Calculated properties

Calculations on a vanadium-on-W substitution in WGeSi [I4mm, No. 107] (20% V-doped) with GGA-PBE yield a DOS near EF (about ±0.4 eV) of 0.258 states/eV per atom. Calculations on Fe2P-type Pd₂Ge with r²SCAN yield a DOS near EF (about ±0.4 eV) of 0.227 states/eV per atom. Calculations on TiNbCN [P4/mmm, No. 123] with AM05 yield a DOS near EF (about ±0.4 eV) of 0.378 states/eV per atom. With GGA-PBEsol, we obtain for a neutral Si vacancy in orthorhombic PtSi [Pnma] (32-atom cell) a DOS near EF (about ±0.4 eV) of 0.232 states/eV per atom. Calculations on WTi₃Si₂Ge₂ [Pm, No. 6] with r2SCAN+SOC yield a DOS near EF (about ±0.4 eV) of 0.541 states/eV per atom. Calculations on Sc substituting for Nb (site 1 of 2) in Ta3Nb2VC3 [P3m1] (1 in 8) with r²SCAN yield a DOS near EF (about ±0.4 eV) of 0.402 states/eV per atom. With PW91, we obtain for Ga₃AsSb₂ [P3m1, No. 156] (remark: doubtful) a DOS near EF (about ±0.4 eV) of 0.057 states/eV per atom. With GGA-PBE, we obtain for PdSe2 [Pa-3] a DOS near EF (about ±0.4 eV) of 0.574 states/eV per atom. Calculations on a neutral Ga-on-Te antisite (Ga_Te) in CaGa₂GeTe [P6₃mc, No. 186] (simulation box of 30 atoms) with GGA-PBEsol yield a DOS near EF (about ±0.4 eV) of 0.249 states/eV per atom. With GGA-PBEsol, we obtain for a 2D sheet of IrAsI (remark: doubtful) a DOS near EF (about ±0.4 eV) of 0.648 states/eV per atom. With GGA-PBEsol, we obtain for CoPd [R-3m] a DOS near EF (about ±0.4 eV) of 1.180 states/eV per atom, a spin polarization near the Fermi level of -70.38 % and a maximum atom-resolved spin moment of 1.891 Bohr magnetons. Experiment gives Co0.5Pd0.5 (alloy, Fm-3m) an ordered moment of 1.97 μB (for Co, magnetic diffuse neutron scattering). Calculations on a S-on-N substitution (S_N) (next to 3 Hf and 3 Zr) in HfZr₂CN₂ [P3m1, No. 156] (25% S-doped) with WC yield a DOS near EF (about ±0.4 eV) of 0.349 states/eV per atom. With r²SCAN, we obtain for Ta substituting for Zr in C15 ZrMo2 [Fd-3m] (1 in 8) a DOS near EF (about ±0.4 eV) of 0.550 states/eV per atom. With r²SCAN, we obtain for a neutral Ta-on-P antisite (site 3 of 7) in TaWMo5P7 [P3m1] (42-atom cell) a DOS near EF (about ±0.4 eV) of 0.404 states/eV per atom. Calculations on a Hg-on-Ag substitution (Hg_Ag) (9-fold site) in RbAg₄In₆ [P6̄m2, No. 187] (12.5% Hg-doped) with r²SCAN yield a DOS near EF (about ±0.4 eV) of 0.321 states/eV per atom. Calculations on K₃NaIn₂Al₂ [P4̄m2, No. 115] with GGA-PBEsol yield a DOS near EF (about ±0.4 eV) of 0.202 states/eV per atom and a ΔE_mix vs. F4̄3m Na₂InAl and F4̄3m K₂InAl of 14.30 meV atom⁻¹.